formula & space group & system & theory & remark & result & experimental value \\
\hline
Ca$_{2}$Cu$_{3}$PdGe$_{2}$P$_{2}$ & C2 & biaxially strained by +2.4% in the (001) plane & DFT (PBEsol) & - & calculated band-gap energy 0.00 eV & - \\
CoNiCu$_{4}$Al$_{4}$ & Cm & -1% [001] uniaxial strain & r2SCAN meta-GGA & - & V/N 12.9 Å3/atom & - \\
CrC & Fm-3m & - & AM05 & - & N(E) within ~0.2 eV of E$_{F}$ 1.067 states/eV per atom; mean Fermi velocity ⟨v$_{F}$⟩ 2.957 10⁵ m/s; near-E$_{F}$ spin polarization 32.41 %; maximum site-projected spin moment 0.558 μ_B & - \\
Sc$_{3}$In$_{3}$TiSe$_{8}$ & R-3m & - & MACE-MPA-0 (machine-learned potential) & - & lowest zone-center optical phonon frequency (negative if imaginary) 29.67 1/cm & - \\
LaH2I & R-3m & - & rev-vdW-DF2 & - & Voigt–Reuss–Hill shear modulus 19.99 GPa; VRH Young's modulus 49.63 GPa; C11 98.89 GPa; C12 26.21 GPa; C13 8.25 GPa & - \\
Ta$_{2}$MoO$_{8}$ & Cmm2 & shear strain of +4.5% between the [010] and [001] directions & HSE06@PBE & doubtful: the cells may differ in a second way, such as a distortion that only some of them made, so their differences needn't come from the stated change & calculated band-gap energy 2.92 eV & - \\
BaGa$_{2}$HfO$_{6}$ & P4/mmm & - & DFT (PBEsol) & - & V/N 11.2 Å3/atom & - \\
Cr$_{4}$Al$_{11}$ & P-1 & +1.2% [100] uniaxial strain & DFT (PBEsol) & - & a-axis lattice constant 5.098 angstrom; unit-cell parameter b 5.098 angstrom; c-axis lattice parameter 8.853 angstrom; crystallographic density D$_{x}$ 3.853 g/cm³; average nearest-neighbour interatomic distance 2.502 angstrom; minimum first-shell distance around Al 2.451 angstrom & - \\
beta-cristobalite SiO$_{2}$ & I-42d & (100) in-plane biaxial strain of +2.4%, no out-of-plane cell relaxation & DD-r2SCANH & - & calculated minimum direct band gap 10.36 eV & unstrained SiO2 (P42/mnm): optical gap = 8.75 eV (single crystal, 290 K, optical absorption threshold) \\
PbGe$_{3}$O$_{8}$ & C2/m & -1.6% [010] uniaxial strain & r2SCAN meta-GGA & - & calculated minimum direct band gap 1.150 eV & - \\
WCo2Zn & P4/mmm & - & DFT-LDA & - & N(E) within ~0.2 eV of E$_{F}$ 0.685 states/eV per atom; mean Fermi velocity ⟨v$_{F}$⟩ 4.180 10⁵ m/s & - \\
Ru$_{3}$GaGe$_{2}$ & P6$_{3}$/mmc & - & r2SCAN+SOC & doubtful: it includes the strain energy of another functional's geometry & E$_{form}$ 0.02 eV/atom & - \\
Ga$_{4}$AlBP$_{4}$Sb$_{2}$ & Cm & - & DFT (PBEsol) & - & V/N 20.9 Å3/atom & - \\
MgHg4SSe4 & R3m & - & rVV10 & - & calculated band-gap energy 0.00 eV & - \\
ordered Zn$_{0.5}$Hg$_{0.5}$GeP$_{1.5}$As$_{0.5}$ & P1 & - & HSE06 hybrid DFT & doubtful: it includes the strain energy of another functional's geometry & E$_{form}$ -0.13 eV/atom & - \\
TiNBr & R-3m & biaxially strained by +0.75% in the (0001) plane & r2SCAN+D3(BJ) & - & V/N 16.2 Å3/atom & unstrained TiNBr (Pmmn): volume = 18.26 Å³/atom (diffraction) \\
Ca$_{4}$As$_{2}$HBr & R-3m & - & DFT (PBEsol) & - & V/N 24.5 Å3/atom & - \\
C$_{4}$H$_{4}$FN$_{3}$O & P2$_{1}$/c & under an applied pressure of 6 GPa & DD-r2SCANH & - & calculated band-gap energy 5.74 eV & - \\
K$_{6}$AsBi & P-6m2 & - & DFT (PBEsol) & - & E$_{form}$ -0.34 eV/atom & - \\
Ca$_{5}$CrNi$_{2}$O$_{8}$ & P4/mmm & - & HSEsol & - & maximum site-projected spin moment 2.811 μ_B & - \\
Sr$_{3}$C & Cmme & - & r2SCAN meta-GGA & - & E$_{form}$ 0.50 eV/atom & - \\
ordered WGe$_{0.5}$Si$_{1.5}$ & Cm & - & TPSS & - & N(E) within ~0.2 eV of E$_{F}$ 0.099 states/eV per atom & - \\
C$_{12}$H$_{12}$N$_{2}$Te$_{2}$ & P-1 & under an applied pressure of 1 GPa & HSE06+D3 & - & calculated band-gap energy 2.12 eV & - \\
Cu4Al3 & Immm & - & DFT (PBEsol) & - & N(E) within ~0.2 eV of E$_{F}$ 0.177 states/eV per atom & - \\